MgCd2Se3 in Cmc21 (-1% biaxial strain in the (001) plane) was studied in DFT-r2SCAN, where its volume equals 28 Å^3/atom.

ordered SnS0.75Se0.25 in I4/mmm was studied in PET-MAD-S 1.6 (machine-learned potential), where its volume equals 25 Å^3/atom.

Within optB88-vdW, Bi2Si2O7 in C2/m (at 12 GPa) is found to have a volume of 12 Å^3/atom.

As measured, ZrS (P4/nmm) has a volume of 19.88 Å³/atom (diffraction). WC-type zirconium monosulfide was studied in r2SCAN+SOC, where its volume equals 18 Å^3/atom.

Within DFT-PBEsol, V5Mo2 in I4/mmm is found to have a volume of 14 Å^3/atom.

Within DFT-HSE06, In4NAs2Bi in R3m is found to have a volume of 27 Å^3/atom.

Within PET-OMat-S (machine-learned potential), SrCu2O2 in I41/amd (+2% uniaxial strain along [001]) is found to have a volume of 15 Å^3/atom.

Within PET-OMat-S (machine-learned potential), Mg3ZrPd4 in P4/mmm is found to have a volume of 17 Å^3/atom.

Hf3NbCN2 in I4mm was studied in AM05, where its volume equals 13 Å^3/atom.

Ba2Sr2Bi2O in I4/mmm was studied in r2SCAN+rVV10, where its volume equals 35 Å^3/atom.

Within rev-vdW-DF2, Re5Ga in Cmmm (+3% biaxial strain in the (100) plane) is found to have a volume of 15 Å^3/atom.

TaVGa2 in Amm2 (+1.6% biaxial strain in the (001) plane) was studied in MS-PBEl, where its volume equals 16 Å^3/atom.

Within rVV10, ordered Hf0.5Zr0.5SnS4 in Cm is found to have a volume of 23 Å^3/atom.

BaCaBeSb2 in Cmc21 (at 0.5 GPa) was studied in DFT-r2SCAN, where its volume equals 30 Å^3/atom.

Li2HgSiS3Te in Cm was studied in rev-vdW-DF2, where its volume equals 23 Å^3/atom.

Measurements on InSb (F-43m) find a volume of 33.98 Å³/atom (diffraction). wurtzite indium monoantimonide in P63mc was studied in PET-OMAD-S (machine-learned potential), where its volume equals 35 Å^3/atom.